DFT results

PBEsol predicts that Au3Pt (space group No. 187) has a volume of 16.5 Å³ per atom.
r2SCAN gives CrRbS2 (space group No. 160) (biaxially strained by -1% in the (10-10) plane) a volume of 21.4 Å³ per atom.
PBEsol gives AlGaCaSe2S2 (space group No. 4) (biaxially strained by -0.8% in the (010) plane) a volume of 23.8 Å³ per atom.
r²SCAN+D3(BJ) gives Nb2Ti2CN (space group Pm) a volume of 13.1 Å³ per atom.
r2SCAN predicts that ScIn2YO6 (space group No. 1) has a volume of 13.3 Å³ per atom.
r2SCAN gives In3GaBi4 (space group P-43m) a volume of 36.9 Å³ per atom.
HSE06 gives Heusler Fe2MnSi (ε_[001] = +0.75%, uniaxial) (remark: doubtful) a volume of 12.1 Å³ per atom. Experimentally, unstrained Fe2MnSi (Fm-3m) has a volume of 10.92 Å³/atom (diffraction).
PBEsol gives PbCd4TeSe4 (space group Cm) a volume of 31.1 Å³ per atom.
r²SCAN+D3(BJ) gives Ga2Al2CdZnO8 (space group No. 12) a volume of 10.3 Å³ per atom.
r²SCAN+SOC predicts that ZnAu3Y4 (space group No. 123) has a volume of 22.8 Å³ per atom.
r²SCAN-L predicts that GaAuO2 (space group No. 166) (at p = 20 GPa) has a volume of 11.1 Å³ per atom.
GFN1-xTB (tight binding) gives 2H-AlP (at p = 6 GPa) a volume of 20.0 Å³ per atom.